Simulation summary

hybrid DFT (HSE06) gives a (100)-oriented film of Co1 Mn1 Sn4 (thickness ≈ 10 Å, In substituted for the outermost Sn) a calculated band gap of 0.0 eV.
hybrid DFT (HSE06) gives BaAlAsPO8 (P3m1) a calculated band gap of 0.0 eV.
HISS gives orthorhombic Ge2 Nb1 O6 Y1 (010) (Amm2) (slab thickness = 12.4 Å) a calculated band gap of 4.2 eV.
DFT (PBEsol) predicts that orthorhombic Ba1 Ga2 Te4 (Cccm) has a calculated band gap of 0.3 eV.
DFT-LDA gives the (001) surface of KTlCl4 (I41/a) (11.3 Å film) a calculated band gap of 2.5 eV.
SCAN+rVV10 predicts that monoclinic Mo5 Ta1 Ti3 (Cm) has a calculated band gap of 0.0 eV.
hybrid DFT (HSE06) gives orthorhombic H1 Li1 Te1 (110) (Pmc2_1) (slab thickness = 3.7 Å) a calculated band gap of 4.0 eV.
HISS predicts that a (010)-oriented film of Ag1 Co2 F8 Ni1 (about 10 Å thick, orientation given in the ordered crystal's axes, with chlorine in place of the outermost fluorine) has a calculated band gap of 0.0 eV.
HSEsol gives tetragonal Al1 Au8 (I4/mmm) a calculated band gap of 0.0 eV.
hybrid DFT (HSE06) predicts that a freestanding sheet of rhombohedral Ge1 Te1 (R-3m) (2-layer slab) has a calculated band gap of 0.4 eV. Measurements on bulk Ge1 Te1 (amorphous) find an optical gap of 0.7 eV (amorphous).
optB86b-vdW gives a (110)-oriented film of Nb1 Ta1 Ti3 (approximately 10 Å thick, indexed in the unit cell of the ordered structure) a calculated band gap of 0.0 eV.
HISS predicts that orthorhombic ordered Hf0.5Zr0.5Ge (Pmc2_1) has a calculated band gap of 0.0 eV.
hybrid DFT (HSE06) predicts that the (110) surface of La3Ag4Sn2Ge2 (C2/m) (6.5 Å film) has a calculated band gap of 0.0 eV.
DFT (PBEsol) gives a (0001) film of TiZn3 (about 8 Å thick) a calculated band gap of 0.0 eV.
mBEEF gives hexagonal Ga2 Mg1 (0001) (P6_3/mmc) (slab thickness = 3.4 Å) a calculated band gap of 0.0 eV.
DFT (r2SCAN) gives rock-salt SrS a calculated band gap of 2.9 eV. When it is measured, the band gap is 4.32 eV (an indirect gap, at an unstated temperature).
hybrid DFT (HSE06) predicts that a (100) film of ZrRu2Si2 (about 8 Å thick (on the ordered crystal's own axes), with Co for the outermost Ru) has a calculated band gap of 0.0 eV.
DFT (r2SCAN) predicts that AgCuAl3 (P-3m1) has a calculated band gap of 0.0 eV.
DFT (PBEsol) gives tetragonal Ag3 Zr2 (I4/mmm) a calculated band gap of 0.0 eV.
HISS gives orthorhombic Br3 Cs1 K2 (010) (Immm) (slab thickness = 10.3 Å) a calculated band gap of 5.9 eV.
HISS+SOC predicts that cubic As1 Na1 Sr1 (110) (F-43m) (slab thickness = 7.6 Å) has a calculated band gap of 1.3 eV.
hybrid DFT (HSE06) gives orthorhombic Mo5 Nb6 Rh1 (001) (Immm) (slab thickness = 6.8 Å) a calculated band gap of 0.0 eV.
DFT-LDA gives tetragonal Bi1 Ga2 Sn2 (100) (P4/mbm) (slab thickness = 8.5 Å) a calculated band gap of 0.0 eV.
PBE0@PBE gives a sheet of WMoTe2SSe a calculated band gap of 2.4 eV.